Simulation summary

We ran evGW0@r2SCAN on Cd4Hg3SeTe6 (space group P1, #1) and found that its calculated widest gap near the Fermi level is 0.455 eV and its calculated gap between filled and empty levels is 0.455 eV.
We ran r2SCAN meta-GGA on substitutional Sb on the Se site (Sb_{Se}) in a sheet of Ga2SeS (1 out of 8) and found that its calculated widest gap near the Fermi level is 1.725 eV and its calculated gap between filled and empty levels is 0.473 eV.
When Nb substituting for Mg in chalcopyrite MgSiAs2 (space group I-42d) (1 in 16) is calculated with DFT-LDA (remark: doubtful), the calculated widest gap near the Fermi level is 0.747 eV. Experimentally, undoped MgSiAs2 (I-42d) has a band gap of 1.83 eV.
We ran HSE06 hybrid DFT on neutral Al on the Fe site (Al_{Fe}) in Bi2FeAlO6 (space group R-3, #148) (calculated in a cell of 40 atoms) (remark: not the ground state) and found that its calculated widest gap near the Fermi level is 2.968 eV, its calculated gap between filled and empty levels is 2.968 eV, its net spin moment of the cell is 15 μB and its largest spin moment on one atom is 4.175 μB.
When Ti substituting for Sc in CsSc2F7 (space group Cmmm) (1 in 8) is calculated with HSE06 hybrid DFT, the calculated widest gap near the Fermi level is 3.754 eV, the calculated gap between filled and empty levels is 3.522 eV, the net spin moment of the cell is 1 μB and the largest spin moment on one atom is 0.796 μB.
When Rb2KTlBr4 (space group P2/m, #10) is calculated with DFT (PBEsol), the calculated widest gap near the Fermi level is 3.595 eV and the calculated gap between filled and empty levels is 3.595 eV.
When neutral Ag on the Sb site (Ag_{Sb}) in RbNaAgSb (space group P21/m, #11) (calculated in a cell of 32 atoms) is calculated with revPBE0 (remark: doubtful), the calculated widest gap near the Fermi level is 0.536 eV and the net spin moment of the cell is 0.000 μB.
When substitutional Al on the Pt site (Al_{Pt}) in Bi2Pt2O7 (space group Fd-3m, #227) (1 out of 8) is calculated with HSE06 hybrid DFT, the calculated widest gap near the Fermi level is 2.011 eV and the calculated gap between filled and empty levels is 0.000 eV.
When MgCdZn4Te6 (space group P3m1, #156) is calculated with r2SCAN0, the calculated widest gap near the Fermi level is 2.853 eV and the calculated gap between filled and empty levels is 2.853 eV.
We ran r2SCAN+rVV10 on substitutional Ge on the Mo site (Ge_{Mo}) in wolframite-type ZnMoO4 (1 out of 4) (remark: doubtful) and found that its calculated widest gap near the Fermi level is 1.655 eV. In experiments on undoped ZnMoO4 (wolframite, P2/c), the band gap is 3.22 eV.
We ran r2SCAN+rVV10 on substitutional Ni on the Ge site (Ni_{Ge}) in phenacite-type Ge3N4 (with 4.17% nickel) and found that its calculated widest gap near the Fermi level is 0.961 eV and its calculated gap between filled and empty levels is 0.270 eV.
When substitutional Cs on the K site (Cs_{K}) in KAuS3 (space group C2/c, #15) (1 out of 6) is calculated with HISS, the calculated widest gap near the Fermi level is 3.284 eV and the calculated gap between filled and empty levels is 3.284 eV.